First-principles data

Compound  Space group  Method  Remark  Atomic volume [Å³ per atom]  expt.
MgZnHg2SeTe3  Pmm2  PET-OMat-S (machine-learned potential)  -  33  -
Co1 O6 P2  #162  SevenNet-l3i5 (machine-learned potential)  not the ground state  9  Co1 O6 P2 (C2/c): volume = 11.84 Å³/atom (diffraction)
As3 Mg2 P1 Sn2  #6  r2SCAN meta-GGA  -  27  -
Ba7Bi3N2  I4/mmm  DFT (PBEsol)  -  35  -